Calculated properties

formula, symmetry, system, functional, remark, result, experimental value
2H-WSe2, P63/mmc, "+2.25% biaxial strain in the (0001) plane, other dimensions held", HSE06+D3(BJ), -, theoretical band gap 1.27 eV, "unstrained WSe2 (2H, P63/mmc): band gap 1.3 eV (time-resolved ARPES)"
orthorhombic CoZnZr, "Cmcm, no. 63", -, DFT (LDA), -, formation energy -0.44 eV per atom, -
As4Se3O4, Amm2, -, optB86b-vdW, -, theoretical band gap 0.00 eV, -
tetragonal ordered Ti0.5Hf0.5Ga3, "P4/mmm, no. 123", -, hybrid DFT (HSE06), -, theoretical band gap 0.00 eV, -
rhombohedral Bi2In2S, "R-3m, no. 166", -, hybrid DFT (HSE06), -, volume 27.5 Å³ per atom, -
L21 GaRu2V, -, -, MS-PBEl, -, formation energy -0.58 eV per atom, -
orthorhombic Mg4NiRh, "Cmmm, no. 65", -, HISS, -, lowest optical phonon at the zone centre (negative if imaginary) 149.8 cm⁻¹, -
MgY3C, Pm-3m, -, SCAN+rVV10, -, formation energy -0.32 eV per atom, -
trigonal AlAs2Ga5Sb4, "P3m1, no. 156", -, hybrid DFT (HSE06), -, theoretical band gap 0.23 eV, -
VFe2, I4/mmm, -, MACE-MPA-0 (machine-learned potential), without LO-TO splitting, highest zone-center phonon 220 cm⁻¹, -
BaLu3, P4/mmm, on the lattice of BaLa3, BEEF-vdW, -, density of states within about 0.2 eV of the Fermi level 2.182 states/eV per atom; mean Fermi velocity 1.639 10⁵ m/s, -
orthorhombic AlBaPd2, "Pmmn, no. 59", -, HSE12s+SOC, -, theoretical band gap 0.00 eV, -
monoclinic C3Cd2N6Zn, "C2/m, no. 12", +1% isotropic strain within the (010) plane, r2SCAN+D3(BJ)-ATM, -, lowest optical phonon at the zone centre (negative if imaginary) 84.96 cm⁻¹; mean electronic relative permittivity 4.271; long-wavelength refractive index (mean over directions) 2.067, -
cubic CdSe, "Fm-3m, no. 225", +1.2% isotropic strain within the (110) plane, DFT (r2SCAN), -, volume 23.3 Å³ per atom, unstrained CdSe (P63mc): volume 28.05 Å³/atom (diffraction)
rhombohedral BaGe2I6, "R-3m, no. 166", -, DFT (r2SCAN), -, electron effective mass 0.35 electron masses, -
orthorhombic O2PbZn, "Pnma, no. 62", P = 8 GPa, PET-OMat-S+D3(BJ) (machine-learned potential), -, volume 13.2 Å³ per atom, -